compound & space group & system & theory & result & lab value \\
\hline
Nd2CuO4 & I4/mmm & -1.5% biaxial strain in the (001) plane & PBEsol & cell volume per atom 12.4 Å3/atom & unstrained Nd2CuO4 (I4/mmm): volume 13.53 Å³/atom (diffraction) \\
GeSnSe4 & Imma & on the lattice of TiSnSe4 & PBEsol & calculated bandgap energy 0.00 eV & - \\